First-principles data

Formula & Space group & Case & lab value & Theory & Remark & Result \\
\hline
Co3Ni5 & P4/mmm & - & - & PBEsol+DMFT & - & long-time d-shell moment in the paramagnet (maximum over sites) 1.047 μB; largest instantaneous d-shell moment m_inst 1.675 μB; QP mass enhancement 2.410 \\
Ga2ScAlO6 & C2/m & - & - & SevenNet-0+D3(BJ) (machine-learned potential) & - & ΔHf -2.52 eV per atom \\
Cs3RbBr4 & Im-3m & on the lattice of Cs3RbCl4 & - & HSE06@PBE & - & computed band-gap energy 5.77 eV \\
high tridymite (silica) & - & +0.75% shear, axes [11-20] and [0001] & - & mTASK & doubtful & directionally averaged hole effective mass (harmonic mean) 1.438 mₑ \\
PbGe4O9 (lead tetragermanate) & C2 & - & - & evGW@r²SCAN & - & computed band-gap energy 6.05 eV \\
CoC6N6H3 (hexacyanocobaltic acid) & P-31m & - & - & DFT-PBEsol & - & ΔHf 0.27 eV per atom \\
Cs2BaGe2Te4 & C2/m & on the lattice of Cs2BaSn2Te4 & - & DFT (r2SCAN) & - & directionally averaged hole effective mass (harmonic mean) 0.783 mₑ \\
Tl3Bi3Te5Se & Cm & - & - & DFT (LDA) & - & conduction-band effective mass 0.10 mₑ \\
D022 VPt3 & I4/mmm & - & volume 14.58 Å³/atom (diffraction) & SevenNet-l3i5 (machine-learned potential) & - & cell volume per atom 15.0 Å3/atom \\
Ba4SbTe2I & I4/mmm & - & - & mBEEF & - & cell volume per atom 45.5 Å3/atom \\
NbW5Mo2 & P4/mmm & - & - & PET-OMat-S (machine-learned potential) & - & bulk modulus K 268 GPa \\
ScAg3As2O8 & C2/m & biaxial ε∥ = +0.8%, (100) plane & - & DFT-PBEsol & - & cell volume per atom 13.3 Å3/atom \\
Ni2Cu4Al9 & P-3m1 & at 15 gigapascals & - & DFT (r2SCAN) & - & cell volume per atom 12.9 Å3/atom \\
TiSeS4 & P2/m & biaxial ε∥ = -2.4%, (100) plane & - & DFT (LDA) & doubtful: it relaxed to a cell whose proportions differ from the given one's by over 8% & cell volume per atom 18.2 Å3/atom \\
Na2ZnSiSe4 & I-4 & - & - & MS2 & doubtful: it includes the strain energy of another functional's geometry & ΔHf -0.83 eV per atom \\
Al2Ga2N3As & P3m1 & -2.4% uniaxial strain along [0001] & - & OFR2 & - & cell volume per atom 13.2 Å3/atom \\
HgSe (mercury selenide) & P63/mmc & - & HgSe (F-43m): formation enthalpy -46 kJ/mol (298 K, thermochemical tables) & DFT (LDA) & - & ΔHf -0.11 eV per atom \\
SiN2 & Pa-3 & -2.4% uniaxial strain along [001] & - & DFT-PBEsol & - & cell volume per atom 7.2 Å3/atom \\
CrB-type yttrium monosilicide & - & - & - & rSCAN & - & density of states N(E) averaged over approximately EF ± 0.2 eV 0.486 states/eV per atom; average vF 4.672 10⁵ m/s \\
SnMo3S2Se6 & P3m1 & - & - & vdW-DF-cx & doubtful: it includes the strain energy of another functional's geometry & ΔHf -0.55 eV per atom \\
Zr2TlN MAX phase & - & - & - & DFT (r2SCAN) & - & density of states N(E) averaged over approximately EF ± 0.2 eV 0.445 states/eV per atom \\
GaI2 (gallium diiodide) & Cm & - & - & DFT (r2SCAN) & - & computed band-gap energy 2.57 eV \\
HfRuGe & Pnma & - & - & hybrid DFT (HSE06) & - & computed band-gap energy 0.00 eV \\
C2H2N2S2 & Pbca & at 4.5 gigapascals & C2H2N2S2 (Pbca) at ambient pressure: volume 14.53 Å³/atom (296 K, diffraction) & r²SCAN+D3(BJ) & - & cell volume per atom 11.5 Å3/atom \\